Simulation summary

compound	symmetry	system	observed	theory	volume [Å3/atom]
GeSiTi	F222, no. 22	-	-	r²SCAN	14.9
HfSn3S8	C2/m	+1% biaxial strain in the (100) plane	-	PBE+D3(BJ)	22.7
SbFeO3	R3m	-1.5% uniaxial strain along [0001]	-	SevenNet-l3i5 (machine-learned potential)	13.4
GeMg₂O₄	P3̄m1, no. 164	-0.8% uniaxial strain along [11-20]	unstrained GeMg2O4 (Fd-3m): volume = 10.01 Å³/atom (diffraction)	rigid-ion Morse (force field)	11.4